In experiments on MnBr2 (P-3m1), the ordered moment is 5 μB (CdI2 type, for Mn). At the MS2 level, MnBr2 (P-3m1) shows a spin moment per Mn atom of 4.47 μ_B.

According to r2SCANh, cubic cesium silver bismuth bromide has a highest Γ-point phonon frequency including LO-TO splitting of 177 cm⁻¹.

Measurements on BiLuPt (F-43m) find a = 6.58 Å (half-Heusler (MgAgAs type), single crystal, X-ray diffraction). At the MS2 level, half-Heusler BiLuPt (F-43m) shows an a-axis length of 6.573 Å.

In experiments on Fe4P12Pr (Im-3), the volume is 14.03 Å³/atom (diffraction). At the OFR2 level, filled skutterudite Fe4P12Pr shows an average volume per atom of 13.9 Å³/atom.